DFT results

Crystal, Space group, System, Method, Formation energy [eV per atom], experimental value
BaCdHf7O16, R3, -, r2SCAN0, -3.58, -
rhombohedral ScNb3(PO4)6, "R3, no. 146", -, r2SCAN+rVV10, -2.74, -
orthorhombic ZrNbO4F, "P2221, no. 17", -, r2SCAN, -3.34, -
rhombohedral Ba3Y4O9, "R3, no. 146", -, HSE06, -3.29, -
monoclinic Sc6Cu2O, "P21/c, no. 14", -, r2SCAN, -0.87, -
tetragonal ThCu2Ge2, "I4/mmm, no. 139", -, PBEsol, -0.53, -
As2O3, P21, -, r2SCAN+rVV10, -1.29, As2O3 (phase not stated): formation enthalpy -154.1 kcal/mol (298 K)
tetragonal Ti2AgSi2, "P4/mbm, no. 127", -, r2SCAN, -0.47, -
monoclinic Ba2Mn(AsO4)2, "P21/c, no. 14", -, r2SCAN+U, -2.35, -
orthorhombic Sc3Mn4Ge4, "Immm, no. 71", -, r2SCAN, -0.59, -
NbCoSn half-Heusler, -, -, r2SCAN+rVV10, -0.32, -
LaYTe3, Cmcm, -, HSE06, -1.76, -
rhombohedral K3SmBr6, "R3, no. 146", -, r2SCAN+rVV10, -2.04, -
Hg2BeTe3, Cmc21, -, SCAN, -0.23, -
Cu2Ga2Te3Se, C2, -, r2SCAN, -0.39, -
triclinic Rb24Pb7BiF48, "P1, no. 1", -, r2SCAN, -2.72, -
orthorhombic SrIrGa3, "Cmcm, no. 63", -, r2SCAN, -0.58, -
rock-salt yttrium nitride, -, -, HSE06, -1.81, "formation enthalpy -71 kcal/mol, or -1.54 eV/atom (298 K)"
orthorhombic silicon diarsenide, "Pbam, no. 55", -, r2SCAN+rVV10, -0.10, "formation enthalpy -11.1 kJ/mol (298 K, direct synthesis drop calorimetry)"
tetragonal Ba24ZnV7O40, "I-4m2, no. 119", -, r2SCAN+U, -2.91, -
tetragonal AgGaI4, "I-4, no. 82", -, r2SCAN+rVV10, -0.48, -
tetragonal NaBa16Ag7Sc8O32, "I4/mmm, no. 139", -, r2SCAN, -2.73, -
rhombohedral Mn2Fe3Al4, "R-3, no. 148", spin polarisation off, r2SCAN, 0.06, -
cubic NdPt4Hg, "F-43m, no. 216", -, r2SCAN, -0.83, -